First-principles data

| Compound | Symmetry | measured | Theory | Remark | Highest-frequency Γ mode without LO–TO splitting [cm⁻¹] |
|---|---|---|---|---|---|
| Bi4 Ca1 O15 Ti4 | Cmc21 | - | HSE06 hybrid DFT | without LO-TO splitting | 868 |
| O5 Rb3 Re1 | P21 | - | r2SCAN0 | without LO-TO splitting | 927 |
| Al2 C5 Li2 N10 Zn1 | C2221 | - | B3LYP | without LO-TO splitting | 2306 |
| HgZn5Si6As12 | I-4 | - | r2SCANh | without LO-TO splitting | 418 |
| NaHoF4 | P4/nbm | - | r2SCAN0 | without LO-TO splitting | 488 |
| ilmenite TiSnO3 | - | highest zone-centre phonon 706 cm⁻¹ (powder, 300 K, Raman) | r2SCANh | without LO-TO splitting | 721 |
| Mg2B2O5 | P21/c | - | r2SCAN meta-GGA | without LO-TO splitting | 1558 |
| alpha-HfW2O8 | - | - | r2SCANh | without LO-TO splitting | 1059 |
| O6 Rb1 Te2 | R-3m | - | r2SCAN meta-GGA | without LO-TO splitting | 761 |
| Ge1 O4 Ti1 | Pmn21 | - | r2SCAN meta-GGA | without LO-TO splitting | 836 |
| As6 Mg3 Se1 Si3 Zn1 | R3 | - | r2SCANh | without LO-TO splitting | 407 |
| Ga1 Nb1 O8 Zr2 | I-42m | - | r2SCAN meta-GGA | without LO-TO splitting | 737 |
| O17 Sc4 Si5 Sr1 | P21/m | - | r2SCAN0 | without LO-TO splitting | 1237 |
| LiYMgWN4 | Pna21 | - | r2SCAN meta-GGA | without LO-TO splitting | 910 |
| Co1 O8 Ta2 Ti1 | Cmmm | - | r2SCAN+U | without LO-TO splitting | 842 |
| Be1 Ge2 N4 Zn1 | I-4 | - | r2SCAN meta-GGA | without LO-TO splitting | 765 |
| CdIn3AsSe4 | C2221 | - | r2SCAN+rVV10 | without LO-TO splitting | 243 |
| ordered Mg0.25Zn0.75O | Pm-3m | - | r2SCAN meta-GGA | without LO-TO splitting | 492 |
| Na2Mg2Al(PO4)3 | Iba2 | - | r2SCAN meta-GGA | without LO-TO splitting | 1172 |
| Bi3 Li1 S5 | P-1 | - | r2SCAN+rVV10 | without LO-TO splitting | 281 |
| Cu5 Na10 O20 Sn1 Ti4 | C2/m | - | r2SCAN+U | without LO-TO splitting | 649 |
| Cs2 K1 O8 Rb3 Ta2 | R3 | - | PBE0 | without LO-TO splitting | 853 |
| gamma-MnS | P63mc | MnS (rock salt, Fm-3m): highest zone-centre phonon 185 cm⁻¹ (infrared reflectance) | r2SCAN+rVV10 | without LO-TO splitting | 310 |
| Ag2 S3 Sn1 Te1 Zn1 | Cm | - | r2SCAN+rVV10 | without LO-TO splitting | 336 |